| crystal | symmetry | system | theory | remark | result | experiment |
|---|---|---|---|---|---|---|
| Sn2SiC3 | Cm | - | PBEsol | - | mean radius of the first coordination shell around the tin site 2.567 angstrom | - |
| In2AsSb | R3m | +2% uniaxial strain along [1-100] | PBE | - | mean atomic volume 34 Å3/atom | - |
| ordered In0.5Ga0.25Al0.25N | P3m1 | +2.4% [0001] uniaxial strain | PBEsol | - | calculated electronic band gap 0.2 eV | - |
| MgGa2GeN4 | Pmm2 | -2% (001) biaxial strain | PET-MAD-S 1.6 (machine-learned potential) | - | strain energy per atom 7.071 meV/atom; mean in-plane normal stress in the tension-positive convention -5.007 GPa | - |
| NbW3CrN5 | P3m1 | - | PBE | doubtful | largest atomic spin magnetic moment 0.722 Bohr magnetons | - |
| tantalum vanadium sulfide TaVS5 | P2/m | - | PBEsol | - | lattice parameter a 4.616 angstrom; b-axis length 4.121 angstrom; cell length c 14.78 angstrom; D_calc 4.635 g/cm^3; average nearest-neighbour interatomic distance 2.290 angstrom; ∠(a, c) of the conventional cell 90.92 deg | - |
| SiC | P6_3/mmc | - | r2SCAN | - | mean atomic volume 8 Å3/atom | SiC (R3m): volume 10.33 Å³/atom (diffraction) |
| platinum palladium nickel silicide PtPd2Ni3Si3 | Pm | - | PBEsol | doubtful: it includes the strain energy of another functional's geometry | enthalpy of formation -0.6 eV per atom | - |
| ordered NbSe0.5Te1.5 | - | freestanding sheet, uniaxial strain of +0.8% parallel to the shortest primitive vector | PET-OMAD-S (machine-learned potential) | - | strain energy per atom 0.513 meV/atom; 2D uniaxial stress σ (positive in tension) 0.431 N/m | - |
| Sr2FeP2O8 | C2/m | - | PBE+U | - | lattice parameter a 11.70 angstrom; b-axis length 5.227 angstrom; cell length c 6.651 angstrom; ∠(a, c) of the conventional cell 105.9 deg | - |
| CsKMgSe2 | P-4m2 | - | PBEsol | - | mean atomic volume 34 Å3/atom | - |
| ordered TiGe0.5Si1.5 | P2/c | +3% (001) biaxial strain, out-of-plane dimension fixed | PET-OMAD-S (machine-learned potential) | - | strain energy per atom 21.86 meV/atom; mean in-plane normal stress in the tension-positive convention 7.650 GPa | - |
| TaAs | I41md | - | PBEsol | - | mean atomic volume 17 Å3/atom | - |
| BiSbO4 | Cmmm | +2.4% [001] uniaxial strain | PBE | - | mean atomic volume 15 Å3/atom | unstrained BiSbO4 (C2/c): volume 12.86 Å³/atom (293 K, diffraction) |
| intermetallic Zr7Nb2 | P-6m2 | - | PET-MAD-S 1.6 (machine-learned potential) | - | bulk modulus K 97 GPa | - |
| trigonal GeSb4Te7 | - | +2.4% (0001) biaxial strain | r2SCAN+rVV10 | without LO-TO splitting | highest phonon wavenumber at q = 0 (without LO–TO splitting) 165 1/cm | - |
| ordered Zr0.5Ti0.5O2 | Cmmm | +2.25% [010] uniaxial strain | PBEsol | - | lattice parameter a 6.654 angstrom; b-axis length 6.857 angstrom; cell length c 3.089 angstrom; D_calc 4.786 g/cm^3; average nearest-neighbour interatomic distance 1.991 angstrom; shortest bond length from Ti to its first coordination sphere 1.960 angstrom | unstrained Zr0.5Ti0.5O2 (orthorhombic, Pbcn): density 5.15 g/cm³ (theoretical density from unit cell) |
| cobalt manganese vanadium oxide CoMnV2O7 | C2 | - | SevenNet-l3i5 (machine-learned potential) | - | mean atomic volume 13 Å3/atom | - |
| H2TaBiS6 | R3 | - | PBE | - | density of states within about 0.2 eV of the Fermi energy 0.599 states/eV per atom | - |
| ordered Ge0.25Si0.75 | R3m | +1.2% (0001) biaxial strain | GW (G0W0 from PBE) | - | calculated minimum direct energy gap 1.424 eV | - |
| alpha-MnS | Fm-3m | - | PBEsol | not the ground state | enthalpy of formation -0.5 eV per atom | formation enthalpy -213.8 kJ/mol (alabandite, 298.15 K) |
| zinc titanium manganese oxide Zn2TiMnO6 | P4/mmm | - | PBE | - | largest atomic spin magnetic moment 2.601 Bohr magnetons | - |
| vanadium niobium silicide V3Nb3Si2 | R32 | - | PBEsol | - | enthalpy of formation -0.4 eV per atom | - |
| tin silicide Sn7Si5 | P3m1 | - | LDA | doubtful: it includes the strain energy of another functional's geometry | enthalpy of formation 0.2 eV per atom | - |
| Ruddlesden–Popper Ba3Zr2O7 | - | - | PBEsol | - | calculated electronic band gap 3.2 eV | - |
| zirconium nitride ZrN | P-6m2 | - | PET-OMAD-S (machine-learned potential) | - | bulk modulus K 223 GPa | ZrN (Fm-3m): bulk modulus 248 GPa |
| AlB2-type ScB2 | P6/mmm | -0.5% uniaxial strain along [1-100] | PBEsol | - | average Poisson strain 0.063 % | - |
| cadmium tin oxide CdSnO2 | P4mm | - | vdW-DF | - | mean atomic volume 20 Å3/atom | - |
| WS3 | P4/mbm | - | PBE+D3(BJ) | - | relative total energy (P4/nmm phase taken as zero) -91.02 meV/atom | - |
| aluminum zirconium oxide Al2Zr2O7 | C2/m | - | r2SCAN | - | electron effective mass 1.27 m_e | - |
| Sr2VNbO6 | P4/mmm | -0.75% biaxial strain in the (001) plane | PET-OMat-S (machine-learned potential) | - | mean atomic volume 13 Å3/atom | - |
| Ag3SBr | R32 | - | PBEsol | doubtful | direction-averaged optical dielectric constant 8.030; static refractive index n(0) averaged over directions 2.834 | - |